First-principles data

## Cu<sub>2</sub>Se<sub>2</sub>SiTe<sub>2</sub>Zn (space group #5), arsenic on the tellurium site (AsTe), 1 in every 12 substituted
PET-OMat-S (machine-learned potential) results
substitution energy: 0.3 eV

## Ca2Pt3PdGe4 (space group P-4m2), neutral Ge vacancy (site 1 of 3), 30-atom cell
GGA-PBEsol results
remark: doubtful: it relaxed to a cell whose proportions differ from the given one's by over 8%
D(E) averaged from about 0.4 eV below to about 0.4 eV above E<sub>F</sub>: 0.514 states/eV per atom

## KBe2BO3F2 (space group R32)
HSE06@PBE results
calculated largest E<sub>g</sub> near the Fermi energy: 8.164 eV
calculated ε(lowest unoccupied) − ε(highest occupied): 8.164 eV
observed: optical gap 9.7 eV (7 K, lowest)

## BaFeO<sub>6</sub>Te (space group #149), (11-20) surface plane, 5.1 Å thick
r2SCAN+rVV10 results
remark: doubtful: it includes the strain energy of another functional's geometry
surface energy γ: 0.8 J/m^2

## BiNbZr (space group #69)
GGA-PBEsol results
bulk modulus B: 117 GPa

## AgAu<sub>4</sub>Dy (space group #119)
r²SCAN results
average volume per atom: 20 Å³ per atom

## IrPd3As8 (space group R-3), (0001) surface, 3.5 Å film
r²SCAN results
D(E) averaged from about 0.2 eV below to about 0.2 eV above E<sub>F</sub>: 0.411 states/eV per atom

## CaAu2In (space group P63/mmc)
v2-sregTM results
D(E) averaged from about 0.2 eV below to about 0.2 eV above E<sub>F</sub>: 0.391 states/eV per atom

## Mo<sub>2</sub>S<sub>8</sub>SnV (space group #44)
DFT-LDA results
total magnetic moment per atom: 0.1 Bohr magnetons per atom

## F<sub>6</sub>Rb<sub>3</sub>Rh (space group #2), neutral vacant fluorine site (VF) (site 1 of 3), 30-atom supercell
r²SCAN results
calculated largest E<sub>g</sub> near the Fermi energy: 1.611 eV
calculated ε(lowest unoccupied) − ε(highest occupied): 1.611 eV

## ordered Zn<sub>0.25</sub>Cd<sub>0.75</sub>Se<sub>2</sub> (space group #148)
DFT-LDA results
m<sub>h</sub>* (harmonic average over directions): 0.345 m_0
energy of mixing ΔE<sub>mix</sub> (reference states: CdSe<sub>2</sub> and ZnSe<sub>2</sub>, both in space group Pa-3): 0.249 meV atom⁻¹

## Ti2WTa2C5 (space group R3m)
HISS results
D(E) averaged from about 0.4 eV below to about 0.4 eV above E<sub>F</sub>: 0.229 states/eV per atom

## Al<sub>5</sub>MgPt (space group #123), lead on the aluminum site (PbAl) (11-fold site), 1 in every 20 substituted
r2SCAN+SOC results
D(E) averaged from about 0.4 eV below to about 0.4 eV above E<sub>F</sub>: 0.309 states/eV per atom

## La<sub>3</sub>Si<sub>4</sub>Sr<sub>3</sub> (space group #5), neutral vacant strontium site (VSr) (12-fold site), 30-atom supercell
GGA-PBEsol results
D(E) averaged from about 0.4 eV below to about 0.4 eV above E<sub>F</sub>: 0.762 states/eV per atom

## ordered HMg<sub>0.5</sub>Hg<sub>0.5</sub>OF (space group #6)
GGA-PBEsol results
ΔE<sub>f</sub>: -1.8 eV per atom

## BiSb<sub>7</sub> (space group #160)
r²SCAN results
ΔH<sub>mix</sub> from the R-3m end members Bi and Sb: 0.626 meV atom⁻¹

## FePt<sub>5</sub>Zn<sub>4</sub> (space group #123)
GGA-PBEsol results
total magnetic moment per atom: 0.3 Bohr magnetons per atom

## ordered Sc<sub>0.5</sub>Ga<sub>0.5</sub>N (space group #8)
HSE results
lattice parameter a: 11.39 Å
b lattice parameter: 3.384 Å
cell length c: 6.069 Å
crystallographic density D<sub>x</sub>: 4.752 g cm⁻³
mean nearest-neighbor separation: 1.978 Å
β (conventional cell): 121.5 degrees

## W (wolfram) (space group #223), substitutional palladium impurity (PdW) (12-fold site), 1 in every 32 substituted
GGA-PBEsol results
D(E) averaged from about 0.4 eV below to about 0.4 eV above E<sub>F</sub>: 0.493 states/eV per atom

## Ag<sub>2</sub>F<sub>8</sub>Sb (space group #12), (100) surface plane, 10.0 Å thick
r²SCAN results
surface energy γ: 0.2 J/m^2

## ClSbTe (space group #156), two-dimensional (2D) nanosheet, layer number N = 1
HISS+SOC results
calculated band-gap energy: 2.1 eV

## CaF<sub>6</sub>Tc (space group #225)
SevenNet-l3i5 (machine-learned potential) results
softest optical mode frequency at q = 0 (negative if unstable): 28.84 1/cm

## F<sub>6</sub>Rb<sub>2</sub>Rh (space group #164), (11-20) surface plane, 11.8 Å thick
r²SCAN results
electron affinity: 6.1 eV

## BaSrSi (space group F-43m), neutral Sr vacancy, 24-atom cell, from the pure elements
r2SCAN+D4 results
defect formation enthalpy ΔH<sub>f</sub>: 2.1 eV

## SnO (tin(II) oxide) (space group #19), (010) surface plane, 13.6 Å thick
r2SCAN+D3(BJ)-ATM results
VBM depth below vacuum: 5.0 eV
observed: SnO (P4/nmm): ionisation energy 4.65 eV (film, p-type, measured in air, photoelectron spectroscopy in air)

## AgAl (space group #123), (110) surface plane, 10.1 Å thick
r2SCAN+SOC results
remark: doubtful
D(E) averaged from about 0.2 eV below to about 0.2 eV above E<sub>F</sub>: 0.361 states/eV per atom

## CrIrO<sub>8</sub>Sc<sub>2</sub> (space group #65), neutral vacant oxygen site (VO) (next to 1 Ir and 2 Sc), 24-atom supercell
PBEsol+U results
remark: doubtful
D(E) averaged from about 0.4 eV below to about 0.4 eV above E<sub>F</sub>: 0.473 states/eV per atom
spin polarization near the Fermi level: -2.68 %
net spin magnetization integrated over the cell: 3.632 Bohr magnetons
largest local magnetic moment (spin contribution): 2.394 Bohr magnetons

## HfNiP (space group P-6m2), Cu substituting for Ni, 1 in 12
r²SCAN results
D(E) averaged from about 0.4 eV below to about 0.4 eV above E<sub>F</sub>: 0.446 states/eV per atom

## HfNbTi2O8 (space group Cmmm)
GGA-PBEsol results
remark: without LO-TO splitting
highest optical phonon frequency at Γ: 711 1/cm

## MoSiTa (space group #46), (010) surface plane, 12.0 Å thick
HSE results
D(E) averaged from about 0.2 eV below to about 0.2 eV above E<sub>F</sub>: 0.458 states/eV per atom

## Rb2SbF5 (space group Cmcm), (001) surface, 10.2 Å film
HISS+SOC results
electron affinity: 1.4 eV

## YPdGe2 (space group P21/m), Zr substituting for Y, 1 in 8
GGA-PBEsol results
D(E) averaged from about 0.4 eV below to about 0.4 eV above E<sub>F</sub>: 0.350 states/eV per atom